## TiRh2 (Cmmm), (100)-oriented surface, d_slab = 7.6 Å
HISS+SOC results
remark: doubtful: it includes the strain energy of another functional's geometry
E_surf: 2.6 J/m²

## RbMgBiCl6 (P312), neutral Cl vacancy, relative to the pure elements, supercell of 27 atoms
GGA-PBEsol results
formation energy: 3.0 eV

## Rb2TiF5 (Immm), (010)-oriented surface, d_slab = 12.6 Å
GGA-PBEsol results
density of electronic states g(E) within roughly 0.2 eV on either side of the Fermi level: 0.422 states/eV per atom
spin polarization ratio near the Fermi energy: 93.12 %
maximum site-projected spin moment: 0.788 μB

## MnSnSe4 (P-1)
BEEF-vdW results
volume: 26 Å³ per atom

## AlB3PSbAs2 (Cm)
PET-MAD-S 1.6 (machine-learned potential) results
arithmetic mean of the Voigt and Reuss shear moduli: 73.28 GPa
Young's modulus E in the Hill approximation: 177.6 GPa
maximum zone-centre vibrational frequency of the computational cell: 661.2 1/cm
energy relative to the composition-weighted average of AlB3PAs3 and AlB3PSb3 in their Pm forms: -8.246 meV per atom
polycrystalline Poisson's ratio ν (Hill average): 0.211
calculated Vickers hardness (empirical relation): 11.06 GPa

## Ti2SiAs3 (P-4m2), neutral As vacancy (8-fold site), supercell of 48 atoms
optB88-vdW results
density of electronic states g(E) within roughly 0.4 eV on either side of the Fermi level: 0.372 states/eV per atom

## MnCoGe (P-62m), (10-10)-oriented surface, d_slab = 5.3 Å
GGA-PBEsol results
density of electronic states g(E) within roughly 0.2 eV on either side of the Fermi level: 0.755 states/eV per atom
spin polarization ratio near the Fermi energy: -14.75 %
maximum site-projected spin moment: 3.417 μB

## Y4Rh3Bi8 (P-4m2), neutral antisite Y on the Bi sublattice (site 2 of 4), supercell of 30 atoms
GGA-PBEsol results
remark: doubtful
density of electronic states g(E) within roughly 0.4 eV on either side of the Fermi level: 0.680 states/eV per atom

## In2PbBr6 (R3), Hg substituting for In (site 1 of 2), 1 in 8
HSE results
substitution energy E_sub: 2.6 eV

## spinel copper cobaltite, neutral O vacancy, supercell of 28 atoms
r²SCAN results
mean outward displacement of first-shell atoms from the defect site: 0.023 Å
largest host-atom relaxation distance: 0.144 Å

## zinc orthotitanate (Zn2TiO4) (Fd-3m), Al-on-Zn substitution, on 1 of 8 sublattice sites
r²SCAN+D3(BJ) results
net spin magnetisation per cell: 1 μB
maximum site-projected spin moment: 0.356 μB

## magnesium metagermanate (MgGeO3), (110) film, thickness t ≈ 8 Å
HISS results
calculated bandgap: 4.6 eV

## titanium dioxide (TiO2) (Pnma), (001)-oriented surface, d_slab = 4.5 Å
r²SCAN results
calculated lowest direct bandgap: 2.561 eV
measured: bulk TiO2 (anatase, I41/amd): smallest direct gap = 3.98 eV (experiment quoted from earlier work)

## CdHg5Te6 (P31m)
revTPSS results
remark: doubtful: it includes the strain energy of another functional's geometry
energy relative to the composition-weighted average of HgTe and CdTe in their P63mc forms: 2.233 meV per atom

## rock-salt cobalt monocarbide
r²SCAN results
bulk modulus: 327 GPa

## silver gallium selenide (AgGaSe2) (P-4m2), neutral Ar interstitial defect, supercell of 32 atoms
r²SCAN results
largest host-atom relaxation distance: 1.292 Å

## WSTe, Nb substituting for W (6-fold site) in a sheet, 1 in 12
HSE results
calculated maximum bandgap in the neighbourhood of the Fermi energy: 1.318 eV
calculated ε(lowest unoccupied) − ε(highest occupied): 0.000 eV

## AcZnPO (P4/nmm)
GGA-PBEsol results
lowest zone-center optical phonon frequency (negative if imaginary): 64.92 1/cm

## ordered Sr0.5Ca0.5Ir2In2 (Cmmm)
PET-OMAD-S (machine-learned potential) results
arithmetic mean of the Voigt and Reuss shear moduli: 25.25 GPa
Young's modulus E in the Hill approximation: 70.23 GPa
maximum zone-centre vibrational frequency of the computational cell: 213.6 1/cm
energy relative to the composition-weighted average of SrIr2In2 and CaIr2In2 in their I4/mmm forms: 1.663 meV per atom
polycrystalline Poisson's ratio ν (Hill average): 0.391
vL (polycrystal): 3.676 km/s

## Nb12PtSn3 (Pmmm), neutral Nb vacancy (site 1 of 5), relative to the pure elements, supercell of 32 atoms
GGA-PBEsol results
formation energy: 2.5 eV

## MnSb2S4 (P-1), P-on-S substitution (site 4 of 4), on 1 of 16 sublattice sites
r²SCAN+rVV10 results
remark: not the ground state
net spin magnetisation per cell: 19 μB
maximum site-projected spin moment: 4.428 μB

## CuSbTe (P2_13)
r²SCAN+SOC results
density of electronic states g(E) within roughly 0.4 eV on either side of the Fermi level: 0.503 states/eV per atom

## Gd2CuO4 (I4/mmm), (100) surface, 7.7 Å film
HSEsol results
remark: doubtful: this k-mesh is coarse for a metal
work function Φ: 4.5 eV

## ordered Hf3.5Zr0.5FeNiAs2 (Cm)
GGA-PBEsol results
volume: 17 Å³ per atom

## InAl3As2Sb2 (Cmm2)
HSE results
calculated maximum bandgap in the neighbourhood of the Fermi energy: 1.148 eV
calculated ε(lowest unoccupied) − ε(highest occupied): 1.148 eV

## RbKAgAs (P2_1/m)
CAM-B3LYP results
calculated bandgap: 4.1 eV

## Nb5Ir4Pd (P4/mmm), (101)-oriented surface, d_slab = 5.6 Å
HSE results
density of electronic states g(E) within roughly 0.2 eV on either side of the Fermi level: 0.850 states/eV per atom

## Ni6CoCu2In6 (R-3)
SOGGA11 results
density of electronic states g(E) within roughly 0.4 eV on either side of the Fermi level: 0.769 states/eV per atom
spin polarization ratio near the Fermi energy: -23.48 %
maximum site-projected spin moment: 1.682 μB

## Cu4Al, (110) film, film thickness ~12 Å, {210}-oriented with respect to the parent cubic axes, Ir in place of the outermost Cu
optPBE-vdW results
work function Φ: 5.0 eV

## InAl2NAs2 (Cm), (010)-oriented surface, d_slab = 5.6 Å
LDA results
valence band maximum below the vacuum level: 5.2 eV

## Nb6PtGa (I4/mmm), (100)-oriented surface, d_slab = 9.5 Å
HSE results
work function Φ: 4.6 eV

## MgLaPt (P4/nmm), Ag-on-Mg substitution, on 1 of 8 sublattice sites
GGA-PBEsol results
substitution energy E_sub: 0.0 eV